Simulation summary

Ru3Cu (space group P-6m2) by PET-OMAD-S (machine-learned potential) (remark: without LO-TO splitting) => maximum zone-center phonon frequency (no LO-TO splitting) 282 cm^-1
tetragonal RuCoNiAl3 (space group #99) by GGA-PBEsol (remark: without LO-TO splitting) => maximum zone-center phonon frequency (no LO-TO splitting) 391 cm^-1
rock-salt LiCl by GGA-PBEsol (remark: without LO-TO splitting) => maximum zone-center phonon frequency (no LO-TO splitting) 210 cm^-1 [experiment: LiCl (Fm-3m): highest zone-centre phonon = 201 cm⁻¹ (film, far-infrared transmission)]
AlB2-type HfB2 (space group P6/mmm), at 2.5 GPa by PET-MAD-S 1.6 (machine-learned potential) (remark: without LO-TO splitting) => maximum zone-center phonon frequency (no LO-TO splitting) 777 cm^-1